DFT results

DFT-r2SCAN run on TiTa (#59) finished: volume = 17.6 Å³/atom
DFT-PBEsol run on NiPtGe4 (#10), superlattice with 1/1 periodicity finished: volume = 16.2 Å³/atom
DFT-PBEsol run on Na2SiO3 (#36) finished: volume = 12.8 Å³/atom; vs measured: volume 12.58 Å³/atom (diffraction)
DFT-PBEsol run on HfTiRhAu3 (#99), superlattice with 1/1 periodicity finished: volume = 16.8 Å³/atom